Simulation summary

β-GaSe, sheet, 1L; rev-vdW-DF2; calculated direct band gap 1.985 eV [expt.: bulk GaSe (P63/mmc): smallest direct gap 1.97 eV (powder, diffuse reflectance)]
ferroelectric LiNbO$_{3}$, (11-20) face, thickness t = 7.8 Å; DFT (PBE); calculated direct band gap 3.068 eV [expt.: bulk LiNbO3 (R3c): smallest direct gap 3.9 eV (single crystal, 298 K, direct transition)]
perovskite LaRhO$_{3}$, (001) face, thickness t = 5.4 Å; DFT (PBEsol); calculated direct band gap 0.310 eV [expt.: bulk LaRhO3 (Pnma): band gap 1.35 eV]
rock-salt ZnO (Fm-3m, No. 225), (001) face, thickness t = 10.8 Å; DFT (PBE); calculated direct band gap 2.011 eV [expt.: bulk ZnO (P63mc): band gap 3.2 eV (300 K)]
diamond (C), (111) face, H-passivated thin film, t = 14.4 Å; AM05 (remark: doubtful); calculated direct band gap 3.977 eV [expt.: bulk C (diamond, Fd-3m): smallest direct gap 7.4 eV (single crystal, 300 K, type IIa, optical)]
ZrMo2O8 (P-3m1), sheet, 2 layers; PBE+D3(BJ); calculated direct band gap 3.269 eV
γ-LiAlO$_{2}$, (001) face, thickness t = 9.4 Å; HSE06@PBE; calculated direct band gap 5.519 eV
AlBP$_{2}$ (P3m1, No. 156), (11-20) face, thickness t = 10.5 Å; HSE06@PBE; calculated direct band gap 1.686 eV
MgHgZnTe$_{3}$ (P3m1, No. 156), (11-20) face, thickness t = 9.0 Å; DFT (PBE); calculated direct band gap 1.782 eV
ZrTiO$_{4}$ (P2/c, No. 13), (010) face, thickness t = 11.0 Å; HSE06 hybrid DFT; calculated direct band gap 4.372 eV [expt.: bulk ZrTiO4 (alloy, Pbcn): band gap 3.65 eV (diffuse reflectance at room temperature)]
Sn$_{2}$Ge$_{6}$S$_{3}$Se$_{5}$ (Pm, No. 6), sheet, 1L; HSE06@PBE; calculated direct band gap 1.691 eV
MgCdTe$_{2}$ (R3m, No. 160), (11-20) face, thickness t = 9.2 Å; DFT (PBEsol); calculated direct band gap 1.918 eV
Mg$_{5}$S$_{3}$Se$_{2}$ (Cm, No. 8); HSE06 hybrid DFT; calculated direct band gap 3.906 eV
Ga$_{3}$Al$_{2}$AsSb$_{4}$ (Cm, No. 8), (010) face, thickness t = 4.3 Å; rev-vdW-DF2; calculated direct band gap 1.422 eV
HfGeO$_{4}$ (Cmmm, No. 65), (100) face, thickness t = 9.8 Å; DFT (PBE); calculated direct band gap 0.806 eV
Zn$_{2}$STe (R3m, No. 160), (11-20) face, thickness t = 4.0 Å; DFT (PBE); calculated direct band gap 3.144 eV
SiGe (Pmma), (001) surface, 11.1 Å film, hydrogen-capped; HSEsol; calculated direct band gap 1.773 eV
AlCl3 (C2/m), sheet, 4 layers; PBE+D3(BJ); calculated direct band gap 5.265 eV
CsKBr$_{2}$ (R-3m, No. 166), (11-20) face, thickness t = 7.5 Å; PW91; calculated direct band gap 3.493 eV
AgNO$_{2}$ (Imm2, No. 44), sheet, 2 ML; HSE06@PBE; calculated direct band gap 3.208 eV
CdHgSTe (P3m1), (11-20) surface, 6.5 Å film; DFT-LDA; calculated direct band gap 1.352 eV
AlPO$_{4}$ (P2$_{1}$, No. 4); HSE06 hybrid DFT; calculated direct band gap 7.325 eV
CuI (P3m1), sheet, 3 layers; HSE06 hybrid DFT; calculated direct band gap 3.077 eV [expt.: bulk CuI (γ, F-43m): band gap 3.1 eV (direct)]
In$_{2}$GaAlP$_{4}$ (Cm, No. 8), (010) face, thickness t = 10.0 Å; HSE06@PBE; calculated direct band gap 2.378 eV
ZnZrO$_{3}$ (R3c, No. 161), (11-20) face, thickness t = 5.3 Å; DFT (PBEsol); calculated direct band gap 3.011 eV
zinc-blende GaAs (F-43m, No. 216), (110) face, thickness t = 8.1 Å; HSE06@PBE; calculated direct band gap 1.739 eV [expt.: bulk GaAs (sphalerite, F-43m): band gap 1.43 eV (at Γ)]
Mg$_{4}$ZnO$_{5}$ (Immm, No. 71), (010) face, thickness t = 8.4 Å; HSE06@PBE; calculated direct band gap 4.487 eV
wurtzite GaN (P6$_{3}$mc, No. 186), (10-10) face, thickness t = 11.0 Å; DFT-LDA; calculated direct band gap 1.625 eV [expt.: bulk GaN (P63mc): band gap 3.34 eV]
SiGe$_{5}$C$_{6}$ (P31m, No. 157), (10-10) face, thickness t = 14.3 Å; DFT-LDA; calculated direct band gap 0.796 eV
ZnSn3O4 (I4mm); B3LYP; calculated direct band gap 3.244 eV
TiGeO4 (Cmmm), (010) surface, 12.9 Å film; PBE0; calculated direct band gap 3.720 eV
HfNBr (Pmmn), sheet, 1 layer; DFT (PBE); calculated direct band gap 2.134 eV